PBEsol run on CsAuZnSe2 (Cmme), [001]–[100] shear strain: +2.25% finished: frequency of the lowest Γ-point optical mode (negative values denote imaginary frequencies) = 38.34 cm^-1, ε∞ (isotropic average) = 6.290, long-wavelength refractive index n∞ averaged over polarisation directions = 2.508
HSE06 run on Cu4S3O (I-42m), at p = 5 GPa finished: calculated bandgap = 0.0 eV
PBEsol run on ZrNiCu4 (F-43m) finished: direction-averaged resistivity scaling figure of merit (ρ0λ) = 27.49 10⁻¹⁶ Ω m², Hill-averaged Poisson ratio = 0.325, longitudinal wave speed cL in a polycrystal = 5.447 km/s, polycrystalline shear wave velocity = 2.775 km/s, Debye temperature ΘD from the average sound velocity = 396.1 K
HSE06+D3(BJ) run on AcF2I (P-3m1), -2.4% strain applied along the [1-100] axis finished: calculated bandgap = 5.2 eV
r²SCAN+rVV10 run on AlIn3GeO8 (Cm) finished: hole effective mass (harmonic mean over directions) = 1.790 m₀
MACE-MPA-0 (machine-learned potential) run on AgCuIn2SeSTe2 (P1) finished: B0 = 43 GPa
HSE06 run on KN3 (R-3m) finished: average volume per atom = 21 Å³ per atom; vs expt.: KN3 (I4/mcm): volume 16.62 Å³/atom (diffraction)
r2SCAN run on TaSi2 (Cmcm) finished: calculated bandgap = 0.0 eV; vs expt.: TaSi2 (P6222): band gap 0 eV (a metal, no gap)
LDA run on BaMg5P4 (P-3m1) finished: calculated lowest direct band-gap energy E_dir = 1.374 eV
HSE03 run on Ti4AgAl5 (P4/mmm), lattice parameters set to Ni4AgAl5 values finished: mean density of states in a window of roughly ±0.2 eV centred on EF = 0.470 states/eV per atom
r2SCAN run on InAl3Sb4 (Pmm2) finished: mass density = 4.606 g/cm^3, mean distance to the closest neighbouring atom = 2.691 Å, lattice parameter a = 4.430 Å, cell parameter along the b axis = 8.870 Å, unit-cell parameter c = 6.263 Å, average distance from the Sb site to its 4 nearest neighbors = 2.715 Å
r2SCAN run on La2Zr2O7 (C2/m), lattice parameters set to Y2Zr2O7 values finished: calculated lowest direct band-gap energy E_dir = 4.475 eV